{"compound": "orthorhombic SnIn₂Pd₂Co₄Sc₃", "space_group": "#71", "method": "BEEF-vdW", "volume [Å^3/atom]": 16}
{"compound": "monoclinic vanadium pentoxide (V₂O₅)", "space_group": "#15", "expt.": "V2O5 (Pmmn): volume 12.65 Å³/atom (diffraction)", "method": "r2SCAN", "volume [Å^3/atom]": 15}
{"compound": "MgHfMn2", "space_group": "Pmc21", "method": "r2SCAN", "volume [Å^3/atom]": 18}
{"compound": "Ba2CuO2(BO3)", "space_group": "I-42m", "method": "r2SCAN", "volume [Å^3/atom]": 14}